formula	symmetry	case	lab value	functional	remark	result
Y₁₂Co₅Bi	Immm	-	-	r2SCAN+DMFT at 600 K with a fixed double counting	-	magnetic-ion character at the poorer band edge in DMFT, set to 0 if gapless or if a wide band determines the gap 0.00 %
Heusler ThAu₂In	-	-	-	r²SCAN	-	calculated energy band gap 0.00 eV
MgBe₂Se₃	Cmc2₁	-	-	r²SCAN	-	D_calc 3.89 g cm⁻³; cohesive energy per atom 3.90 eV per atom
CaY2Te2Se2	P2/m	-	-	r²SCAN	-	ΔHf -1.98 eV per atom
Hf₄NiGa	P4/mcc	(101) facet	-	r²SCAN	-	workfunction 3.74 eV
NaGaSe₂	I4/mcm	(100) facet	-	r2SCAN+rVV10	-	surface energy per unit area 0.33 J/m^2
tetragonal double perovskite Ba₂YTaO₆	-	-	Ba2YTaO6 (Fm-3m): band gap 4.6 eV (powder, diffuse reflectance)	HSE	-	calculated energy band gap 5.08 eV
Ga2SeS	P-3m1	-	-	AMSET (on r2SCAN's bands)	-	electron drift mobility in the PV cell 91.2 cm2/V·s; hole mobility (μh) of the cell's absorber 82.1 cm2/V·s
ordered MnSb₀.₇₅As₀.₂₅	P-6m2	-	-	r²SCAN	-	ΔHf -0.26 eV per atom
RbInMo₂O₈	P-3m1	-	-	r²SCAN	-	ΔHf -2.14 eV per atom
orthorhombic ZnSiN₂	Pna2₁	-	-	r²SCAN	-	D_calc 4.91 g cm⁻³; signed distance to the hull of all other phases (positive above) -207 meV per atom; cohesive energy per atom 4.88 eV per atom
Ag₂PdP₂O₇	C2/c	(20-1) facet	-	r2SCAN+rVV10	-	surface energy per unit area 0.72 J/m^2
TlSeS	C2	(111) facet	-	r2SCAN+rVV10	may be polar	surface energy per unit area 0.32 J/m^2
LaBiOS₂	P4/nmm	-	-	r2SCAN+rVV10	-	net spin moment 0.00 μB/atom
Mn3Pt5	Cmmm	(111) surface	-	r²SCAN	-	workfunction 4.60 eV
Ra₈Y₄CuMo₃O₂₄	I4/mmm	-	-	r2SCAN+U+rVV10	-	net spin moment 0.00 μB/atom